Task: estimate the vdW-DF-C09 result for Sn3SiO8 in P2/m (under 10 GPa pressure).
Answer: hole mass (harmonic mean over directions) 1.572 m_e

Task: estimate the PBEsol result for RbCoPBr in Cc.
Answer: magnetic moment 0.50 μB per atom

Task: estimate the HSE03 result for HgMnS2 in P3m1 (at the lattice parameters of HgZnS2).
Answer: magnetic moment 1.25 μB per atom

Task: estimate the LDA result for an atomically thin sheet of Ga2TeSe (uniaxial ε = +4.5% along the shortest lattice translation).
Answer: lowest optical phonon at the zone centre (negative if imaginary) 47.21 cm⁻¹

Q: What does r2SCAN give for In5P4As in R3m (+6.75% shear strain between [0001] and [1-100])?
A: The hole mass (harmonic mean over directions) is 0.138 m_e, the energy relative to the unstrained cell is 10.23 meV/atom and the shear stress is 1.835 GPa.

Task: estimate the r2SCAN result for a sheet of Al4TeSe2S.
Answer: electron effective mass 0.45 electron masses

Task: estimate the PBE result for CsCl-type iron monoaluminide (+2% uniaxial strain parallel to [001]).
Answer: volume 12.0 Å³ per atom
Experimentally, unstrained FeAl (Pm-3m) has a volume of 12.32 Å³/atom (diffraction).

Task: estimate the PBEsol result for B20 MnSi in P213 (-1.5% biaxial strain in the (001) plane).
Answer: magnetic moment 0.42 μB per atom
In experiments on unstrained MnSi (B20, P213), the saturation moment per atom is 0.2 μB (spontaneous moment per Mn; helimagnetic in zero field).

Task: estimate the PBEsol result for rock-salt ScSe in Fm-3m.
Answer: volume 19.6 Å³ per atom
As measured, it has a volume of 20.09 Å³/atom (diffraction).

Task: estimate the PBEsol result for Pb2BiNbO6 in P4/mmm.
Answer: density of states within about 0.2 eV of the Fermi level 0.198 states/eV per atom

Task: estimate the r2SCAN result for TiWAl2 in Pmmm (shear strain of +6.75% between the [001] and [010] directions).
Answer: density of states within about 0.2 eV of the Fermi level 0.467 states/eV per atom, mean Fermi velocity 4.485 10⁵ m/s, energy relative to the unstrained cell 27.25 meV/atom and shear stress 8.325 GPa

Task: estimate the PBEsol result for Rb2CdSeSO6 in R-3m (R-3m atomic arrangement with 100% mixed pairs).
Answer: formation energy -1.48 eV per atom

Q: What does LDA give for CaGaAlTe4 in I222 (remark: doubtful: it includes the strain energy of another functional's geometry)?
A: The formation energy is -0.68 eV per atom.

Q: What does GFN1-xTB (tight binding) give for SnSi4C5 in P3m1?
A: The electron effective mass is 0.75 electron masses.

Q: What does PBEsol give for Mg4SnGeSi2N8 in P1?
A: The volume is 11.7 Å³ per atom.

Task: estimate the PBE result for NaAsSSe in R3m.
Answer: elastic constant C33 69.05 GPa, elastic constant C44 22.08 GPa, Poisson's ratio (Hill average) 0.256, longitudinal speed of sound in a polycrystal 4.504 km/s, transverse speed of sound in a polycrystal 2.580 km/s and elastic Debye temperature 304.2 K

Q: What does PET-MAD-S 1.6 (machine-learned potential) give for CsTlFBr in P4mm?
A: The shear modulus (Hill average) is 4.54 GPa, the Young's modulus (Hill average) is 12.37 GPa, the elastic constant C11 is 21.69 GPa, the elastic constant C12 is 11.21 GPa, the elastic constant C13 is 10.60 GPa and the elastic constant C33 is 27.27 GPa.

Q: What does PBEsol give for TlSbO3 in R-3 (remark: doubtful)?
A: The electron effective mass is 1.93 electron masses.

Task: estimate the revPBE result for ZrSi2 in Cmcm (+1% biaxial strain in the (001) plane).
Answer: computed band gap 0.00 eV
As measured, unstrained ZrSi2 (Cmcm) has a band gap of 0 eV (metallic, no gap).

Q: What does PET-OMat-S (machine-learned potential) give for CsK in Pm-3m (ε_biax = -1% in the (001) plane)?
A: The energy relative to the unstrained cell is -0.522 meV/atom and the mean in-plane stress, positive in tension is 0.032 GPa.

Q: What does r2SCAN+D3(BJ)-ATM give for MgZnO2 in R3m (ε_biax = +2.4% in the (0001) plane)?
A: The volume is 12.1 Å³ per atom.

Task: estimate the MACE-MPA-0 (machine-learned potential) result for Fe3Ni5Zn2 in P4/mmm.
Answer: formation energy -0.11 eV per atom

Task: estimate the Tersoff (force field) result for 4H diamond (carbon) in P6_3/mmc (+0.8% uniaxial strain parallel to [0001]).
Answer: energy relative to the unstrained cell 1.453 meV/atom and uniaxial stress, positive in tension 10.15 GPa

Q: What does PBEsol give for an atomically thin sheet of V2CO2?
A: The work function is 5.33 eV.

Q: What does GFN1-xTB (tight binding) give for 21R-silicon carbide (ε_biax = -1% in the (0001) plane)?
A: The volume is 11.1 Å³ per atom.
Experimentally, unstrained SiC (P3m1) has a volume of 10.34 Å³/atom (diffraction).

Q: What does SevenNet-l3i5+D3(BJ) (machine-learned potential) give for Mo4S6SeTe in Pm (under 8 GPa pressure)?
A: The volume is 16.7 Å³ per atom.

Task: estimate the PET-OMAD-S (machine-learned potential) result for ZnHfSb2 in R3m.
Answer: formation energy 0.16 eV per atom

Q: What does PET-OMat-S (machine-learned potential) give for Fe4SbAs in P4mm?
A: The lowest optical phonon at the zone centre (negative if imaginary) is 94.78 cm⁻¹.

Q: What does PBE+D4 give for clinocervantite (antimony tetroxide) (+3% uniaxial strain parallel to [100])?
A: The computed band gap is 1.81 eV.
As measured, unstrained SbO2 (phase not stated) has an optical gap of 2.95 eV (UV spectroscopy).

Task: estimate the PBEsol result for Ta3VO10 in Pm (ε_biax = -1.5% in the (100) plane).
Answer: lattice constant a 3.928 Å, lattice constant b 3.727 Å, lattice constant c 12.50 Å, density 6.841 g/cm³, mean distance to the nearest neighbour 1.823 Å and shortest distance from Ta to its first shell of neighbours 1.821 Å

Task: estimate the LDA result for strontium titanate in Amm2 (-1.5% uniaxial strain parallel to [001]) (remark: doubtful).
Answer: energy relative to the unstrained cell 2.732 meV/atom and uniaxial stress, positive in tension -4.949 GPa

Task: estimate the PBE result for ZnCdTe2 in P3m1 (-2.25% uniaxial strain parallel to [11-20]).
Answer: electron effective mass 0.06 electron masses